* orthorhombic InS: G0W0 from r²SCAN (with r²SCAN's spin-orbit coupling added) theoretical smallest direct gap from G0W0 with spin-orbit coupling 2.52 eV, theoretical difference between the direct and fundamental band gaps (G0W0+SOC) 0.55 eV
* CrB-type AlZr (Cmcm): r2SCAN width of the energy window where the principal components of Re ε differ in sign 0.00 eV, CIELAB chroma C*_ab 3, lightness L* 74, CIE a* 2, colour coordinate b* 2, smallest principal value of ħω_p 3.31 eV
* ZnTe: a model fitted to full electron-phonon transport (PBEsol, on bands fitted to HSE06's, with spin-orbit coupling) highest direction-averaged hole power factor (PF), modeled by a fit to full matrix elements 13 μW/(cm K²), maximum n-type power factor (direction-averaged, from a model fitted to full matrix elements) 8.4 μW/(cm K²)
* Ga₄ZnAs₄S (R3m), carriers: electrons: HSE06 smallest vertical energy difference, up to 5 eV, between the electron band and the next band near the conduction band edge in HSE06 0.14 eV
* In₂MnF₆ (P-1): r²SCAN+rVV10 modulus of rigidity (G) 28 GPa, E 73 GPa
* AlSb2Te (P4/mmm): r²SCAN+rVV10 magnetization M 0.00 μB per atom
* Mo₂La₄CaO₁₂ (C2/m): r²SCAN+U atomic volume 15.2 Å^3/atom
* Ti₃Pb₂O₈ (C2/m): HSE06 magnetization M 0.00 μB per atom
* CrB-type NiZr: r2SCAN atomic volume 16.5 Å^3/atom [experimental value: volume 16.65 Å³/atom (diffraction)]
* Al2Si2O7 (C2/c): Boltzmann equation in r²SCAN off-diagonal fraction κ_OD/κ_L at 300 K (BTE, r2SCAN) 2.49 %, max/min LTC anisotropy at 300 K (DFT-r2SCAN + BTE) 1.20, lowest principal lattice thermal conductivity at 300 K from the phonon Boltzmann equation with r2SCAN force constants 20.09 W m-1 K-1, mean relative phonon linewidth at 300 K (r2SCAN) 0.7 %, r²SCAN-calculated mean κ_ph at 300 K 21.81 W m-1 K-1
* Ni₆GeSb (P-6m2), (21-30) face, nonmagnetic calculation: r2SCAN specific surface energy 1.61 J/m2
* chalcopyrite BeSiAs₂ (I-42d): r²SCAN+rVV10 atomic volume 18.8 Å^3/atom
* PaC (Fm-3m), (100) face: PBEsol E_vac − E_F 2.25 eV
* Ag2ZnGeTeS3 (Cm), (010) surface: r2SCAN ionisation energy 5.91 eV
* Sc3Mg2Pd3 (P63/mcm): r2SCAN crystallographic density D_x 5.56 g/cc, formation energy with respect to competing phases 1 meV atom⁻¹, cohesive energy (E_coh) 4.17 eV atom⁻¹, DOS(E_F) 0.84 per eV per atom
* Zn₂SeS (P-4m2), (100) face: r²SCAN+rVV10 specific surface energy 0.61 J/m2